Calculated properties

crystal & symmetry & system & functional & remark & result & experimental value \\
\hline
germyl chloride & #36 & pressurized to 4 GPa & rVV10 & - & average volume per atom 12.8 Å3/atom & - \\
YAu2Sn2 & P4/nmm & - & PBEsol & - & formation enthalpy -0.50 eV/atom & - \\
aluminium telluride & #109 & - & r²SCAN & - & effective mass of electrons 0.40 m_0 & - \\
Bi$_2$GaIn & #122 & +1.2% (001) biaxial strain & r²SCAN & - & computed E$_{gap}$ 0.00 eV & - \\
Mg$_2$O$_7$Sb$_2$ & #2 & - & HSE06+BSE & - & n at 589 nm including e–h interaction 1.965 & - \\
Ge4SeTe3 & Pm & -0.8% uniaxial strain along [100] & GW (G0W0 from HSE06) & - & computed E$_{gap}$ 0.33 eV & - \\
Cu$_2$O$_4$SnZn & #10 & pressurized to 16 GPa & r²SCAN & - & computed E$_g$^dir 1.059 eV & - \\
LuNb$_2$ScSi$_2$ & #46 & - & HSE06 & - & electronic density of states near the Fermi level (within about 0.4 eV) 0.593 states/eV per atom & - \\
Mo$_4$Nb$_2$Ru$_3$ & #164 & - & AM05 & - & electronic density of states near the Fermi level (within about 0.2 eV) 1.073 states/eV per atom & - \\
ScHfBi & P4/nmm & - & r²SCAN & - & C33 162.4 GPa; C44 24.73 GPa; ν (Hill average) 0.322; longitudinal sound velocity v$_l$ (polycrystalline) 3.569 km/s; polycrystalline transverse sound velocity 1.828 km/s; θ$_D$ from the mean sound velocity 211.1 K & - \\
CuNi$_2$ & #164 & +1.5% biaxial strain parallel to (0001), zero out-of-plane strain & PBEsol & - & total magnetic moment per atom 0.30 Bohr magnetons per atom & - \\
Sr2Cu2O5 & Pbam & - & r²SCAN & - & average volume per atom 12.3 Å3/atom & - \\
BrCl$_{14}$Sb$_3$ & #87 & - & HSE06 & - & effective mass of electrons 0.40 m_0 & - \\
BaO$_6$PbSn$_2$ & #123 & - & HSE06@PBE & - & computed E$_g$^dir 3.565 eV & - \\
BiCa$_2$O$_6$Sc & #225 & - & HSE06 & - & crystallographic density D$_x$ 5.276 g/cm3; ⟨d$_{NN}$⟩ 2.205 Å; unit cell dimension a 8.151 Å; mean bond length between the Ca site and its 12 nearest neighbours 2.882 Å & - \\
AgAlCd$_2$Se$_4$ & #8 & +3% strain along [100], no Poisson relaxation & HSE06 & - & ⟨d$_{NN}$⟩ 2.518 Å; shortest Cd nearest-neighbour distance 2.591 Å; maximum first-shell bond length around cadmium 2.796 Å & - \\
H$_4$NiSr$_2$ & #139 & - & HSE06 & - & computed E$_g$^dir 1.047 eV & - \\
SSc$_2$Se$_2$ & #160 & - & DD-RSH-CAM & - & computed E$_g$^dir 3.215 eV & - \\
AsBaCdF & #129 & - & PBEsol+D3(BJ) & - & orientationally averaged effective hole mass (harmonic average) 0.349 m_0 & - \\
AlFe$_6$Ge & #187 & non-spin-polarized & HSE06 & - & computed E$_{gap}$ 0.00 eV & - \\
KLaO$_2$ & #194 & fixed KYO$_2$ cell & GW (G0W0 from PBE) & - & computed E$_g$^dir 4.897 eV & - \\
Sr2SnO4 & Fddd & - & DD-r2SCANH & - & computed E$_{gap}$ 5.39 eV & Sr2SnO4 (Cmce): optical gap = 4.6 eV (roughly, at an unstated temperature, by optical absorption) \\
trinickel tetraselenide & #227 & +1% (001) biaxial strain & LDA & - & electronic density of states near the Fermi level (within about 0.4 eV) 0.663 states/eV per atom & - \\
Ni2Te3 & R-3 & - & HSE06 & doubtful: it includes the strain energy of another functional's geometry & formation enthalpy -0.26 eV/atom & - \\